DFT results

We ran r²SCAN+rVV10 on CsTaN2Br6 (I-4m2) and found that its bulk modulus K is 11 GPa.

When cubic ThCs₂Cl₆ (No. 225) is calculated with r²SCAN0, the formation energy per atom is -2.53 eV per atom. Measurements on ThCs2Cl6 (P-3m1) find a formation enthalpy of -2128 kJ/mol (298 K, solution calorimetry in hydrochloric acid).

When TlAuI3 (P21/c) is calculated with r²SCAN+rVV10, the bulk modulus K is 17 GPa.

When cubic TaKF₆ (No. 216) is calculated with r²SCAN+rVV10, the magnetic moment is 0.00 Bohr magnetons per atom.

When cubic SiNH (No. 198) is calculated with DFT-PBE, the cell volume per atom is 9.5 Å3/atom.

When orthorhombic Ti₄NH₃ (No. 65) is calculated with DFT (r2SCAN), the cell volume per atom is 9.2 Å3/atom.

When monoclinic Y₂NBr₃ (No. 12) is calculated with hybrid DFT (HSE06), the calculated minimum direct band gap is 3.24 eV.

We ran DFT (r2SCAN) on L10 PdCr (No. 123) and found that its magnetic moment is 0.00 Bohr magnetons per atom.

We ran r²SCAN+rVV10 on rhombohedral AlInS₃ (No. 160) and found that its calculated density is 3.62 g cm⁻³, its energy relative to the most stable decomposition products is 28 meV/atom and its cohesive energy is 4.11 eV per atom.

We ran DFT (r2SCAN) on rhombohedral CrYLi₃N₃ (No. 148) and found that its magnetic moment is 0.00 Bohr magnetons per atom.

When Rb2MgSe2 (Ibam) is calculated with hybrid DFT (HSE06), the calculated E_gap is 3.24 eV.

When rhombohedral K₂As (No. 166) is calculated with r²SCAN+rVV10, the calculated E_gap is 0.22 eV.

We ran r²SCAN+rVV10 on orthorhombic Fe₄NiS₄ (No. 63) and found that its calculated density is 4.53 g cm⁻³, its energy relative to the most stable decomposition products is 108 meV/atom, its cohesive energy is 4.48 eV per atom and its density of states at the Fermi energy is 0.28 per eV per atom.

We ran HSEsol on tetragonal NaK₃S₂ (No. 129) and found that its formation energy per atom is -1.15 eV per atom.

When PbEu3Se4 (Pmmm) is calculated with r²SCAN+rVV10 (remark: the magnetic order is undecided), the magnetic moment is 2.62 Bohr magnetons per atom.

When trigonal Nb₃TeBr₄Cl₃ (No. 156) is calculated with hybrid DFT (HSE06), the calculated minimum direct band gap is 1.59 eV.

When monoclinic FeBi₂LiS₅ (No. 10) is calculated with DFT (r2SCAN), the site magnetic moment (max.) is 3.40 μ_B, the saturation magnetization is 0.00 T and the energy of the lowest non-ferromagnetic order relative to the ferromagnetic state is -499 meV per magnetic atom.

When monoclinic FeCsSeS (No. 12) is calculated with hybrid DFT (HSE06), the calculated minimum direct band gap is 2.35 eV.

We ran r²SCAN+U on monoclinic Co₂K₂O₅ (No. 12) and found that its bulk modulus K is 62 GPa.

We ran DFT (r2SCAN) on rhombohedral AlNi₂GeSi₂ (No. 160) and found that its calculated density is 5.51 g cm⁻³, its cohesive energy is 4.76 eV per atom and its density of states at the Fermi energy is 0.17 per eV per atom.

We ran r²SCAN+rVV10 on hexagonal Ag₃Tl₂KS₃ (No. 194) and found that its magnetic moment is 0.00 Bohr magnetons per atom.

When trigonal K₂SO₄ (No. 164) is calculated with DFT-PBE, the magnetic moment is 0.00 Bohr magnetons per atom.

When Cr3ReO7F (Amm2) is calculated with DFT (r2SCAN), the site magnetic moment (max.) is 2.30 μ_B, the saturation magnetization is 0.00 T and the energy of the lowest non-ferromagnetic order relative to the ferromagnetic state is -14 meV per magnetic atom.

When gaspéite (NiCO₃) is calculated with r²SCAN+U, the magnetic moment is 0.00 Bohr magnetons per atom.